| Formula | Space group | System | Theory | Remark | Result | measured |
|---|---|---|---|---|---|---|
| TaS2 | - | sheet, +1.5% biaxial strain in its plane | GGA-PBEsol | - | minimum optical phonon frequency ω_min at the Γ point (imaginary modes negative) 215.7 cm^-1 | - |
| Ti5C2N3 | #12 | +1.5% (001) biaxial strain | PET-OMat-S (machine-learned potential) | - | strain energy 7.349 meV/atom; ⟨σ∥⟩ (tension positive) 7.796 GPa | - |
| zinc-blende CdTe | F-43m | +2.4% biaxial strain in the (001) plane | WC | - | strain energy 4.663 meV/atom; ⟨σ∥⟩ (tension positive) 0.914 GPa | - |
| ordered Sn0.1Si0.4Ge0.5 | #8 | - | r²SCAN | - | calculated direct band gap 0.808 eV | - |
| Be5Hf | #191 | strained +1.5% in shear between [1-100] and [0001] | DFT-LDA | - | calculated energy band gap 0.00 eV | - |
| InGaSSe | P-6m2 | +0.75% biaxial strain in the (0001) plane | PBE+D3(BJ) | - | a 3.837 Å; cell length c 16.02 Å; D_calc 4.806 g/cm3; average nearest-neighbor distance ⟨dNN⟩ 2.516 Å; d_min(In–first shell) 2.616 Å; longest In bond length in the first coordination shell 2.780 Å | - |
| ordered NbSe0.5Te1.5 | #156 | - | PBE+D3(BJ) | - | volume per atom 24.5 Å^3/atom | - |
| Al13Os4 | C2/m | +3.6% shear strain between [001] and [010] | GGA-PBEsol | - | average nearest-neighbor distance ⟨dNN⟩ 2.538 Å; d_min(Al–first shell) 2.466 Å; longest Al bond length in the first coordination shell 3.314 Å | - |
| PtPd2NiSi4 | #6 | - | DFT-LDA | - | density of electronic states g(E) within roughly 0.2 eV on either side of the Fermi level 0.302 states/eV per atom | - |
| rhombohedral Sb | - | uniaxially strained by -0.75% along [1-100] | GGA-PBE | - | a 4.355 Å; cell length c 11.52 Å; D_calc 6.379 g/cm3; average nearest-neighbor distance ⟨dNN⟩ 2.944 Å; d_min(Sb–first shell) 2.944 Å; longest Sb bond length in the first coordination shell 3.420 Å | unstrained Sb (A7, R-3m): a = 4.3, c = 11.24 Å (hexagonal axes); unstrained Sb (rhombohedral, R-3m): density 6.7 g/cm³ (293 K) |
| NiO | - | freestanding sheet, lattice fixed to that of CuO | GGA-PBE | - | density of electronic states g(E) within roughly 0.4 eV on either side of the Fermi level 0.833 states/eV per atom; spin polarization near the Fermi level -45.79 %; highest spin magnetic moment among all atomic sites 0.923 μ_B | - |
| BiSb | #216 | - | GGA-PBE | doubtful: it includes the strain energy of another functional's geometry | energy per atom referenced to the R3m structure 256.2 meV/atom | - |
| InGa2P3 | #44 | - | GGA-PBEsol | doubtful | average high-frequency dielectric constant 10.95; zero-frequency electronic refractive index (directional average) 3.309 | - |
| SbNbO4 | #65 | - | CHGNet 0.3.0 (machine-learned potential) | - | volume per atom 13.9 Å^3/atom | SbNbO4 (Pna21): volume 13.47 Å³/atom (diffraction) |
| In4As3Sb | P3m1 | - | GGA-PBEsol | doubtful: it includes the strain energy of another functional's geometry | enthalpy of formation -0.14 eV/atom | - |
| wurtzite GaN | P63mc | +3% biaxial strain in the (0001) plane | GLLB-SC | - | calculated energy band gap 2.38 eV | unstrained GaN (2H, P63mc): band gap 3.39 eV (direct) |
| AgAl | P-6m2 | +2% biaxial strain in the (0001) plane | TPSS | - | volume per atom 16.8 Å^3/atom | unstrained AgAl (R-3m): volume 17.18 Å³/atom (diffraction) |
| CuNbO3 | #148 | - | GGA-PBE | doubtful | mh* (harmonic average over directions) 5.000 m_0 | - |
| MoFe2Al | #225 | - | r²SCAN | doubtful: the cell isn't fully relaxed | magnetic moment per atom 0.67 μB/atom | - |
| Hf2Zr5CN6 | #8 | +2.4% (001) biaxial strain | GGA-PBEsol | - | longest Zr bond length in the first coordination shell 2.379 Å; ε⊥ (normal to the (001) plane) -1.623 % | - |
| hcp Co | P63/mmc | at 20 GPa | GGA-PBEsol | - | a 2.400 Å; cell length c 3.878 Å; D_calc 10.11 g/cm3; average nearest-neighbor distance ⟨dNN⟩ 2.383 Å; d_min(Co–first shell) 2.383 Å; longest Co bond length in the first coordination shell 2.400 Å | Co (hexagonal, P63/mmc) at ambient pressure: density 8.9 g/cm³ (298 K); Co (α, hP2, P63/mmc) at ambient pressure: a = 2.507, c = 4.069 Å (298 K) |
| Ca2Fe3Ge2 | #51 | - | GGA-PBE | - | volume per atom 18.9 Å^3/atom | - |
| Ga3Al2P5 | Cm | - | DFT-LDA | - | calculated direct band gap 1.869 eV | - |
| KLaAl2As2 | #6 | - | GGA-PBE | - | D_calc 3.295 g/cm3; average nearest-neighbor distance ⟨dNN⟩ 2.777 Å; a 5.662 Å; unit-cell edge length b 4.094 Å; cell length c 8.513 Å; conventional unit-cell parameter β 102.9 deg | - |